crystal; symmetry; system; method; average volume per atom [Å3/atom]; measured
cubic SnTe; -; -; DFT (PBEsol); 31; volume 31.55 Å³/atom (diffraction)
BaSrZr2O6; No. 38; +0.5% [001] uniaxial strain; SevenNet-l3i5 (machine-learned potential); 15; -
Pb4SSeTe2; No. 25; -; DFT (PBE); 32; -
TlBi; No. 221; -; SevenNet-0 (machine-learned potential); 32; -
LaSnAlTiO6; No. 216; -; DFT (PBEsol); 11; -
Pb3SnSe4; P4/mmm; +0.8% uniaxial strain along [110]; PET-OMat-S (machine-learned potential); 30; -
Ba2ZrSnO6; P4/mmm; +3% biaxial strain in the (100) plane; WC; 15; -
InGaAsSb; P3m1; -; DFT (PBEsol); 28; -
MnCoPd2; No. 47; +0.5% [001] uniaxial strain; MACE-MPA-0 (machine-learned potential); 14; -
moissanite-6H (SiC); -; relaxed at 12 GPa from form 2 of P63mc; PET-OMat-S (machine-learned potential); 10; SiC (6-layer polytype, P63mc) at ambient pressure: volume 10.36 Å³/atom (diffraction)
Sn3S5Se; P3m1; at 0.5 GPa; PBE+D3(BJ); 23; -
CdZnSe2; P3m1; +0.5% biaxial strain in the (0001) plane; PET-MAD-S 1.6 (machine-learned potential); 26; -